DFT results

compound  symmetry  system  theory  average volume per atom [A^3/atom]  observed
PdTeSe  No. 156  -1.5% (0001) biaxial strain  PBE+D3(BJ)  21.2  -
CsCl-type ScRu  -  -  MACE-MPA-0 (machine-learned potential)  16.6  volume = 16.43 Å³/atom (diffraction)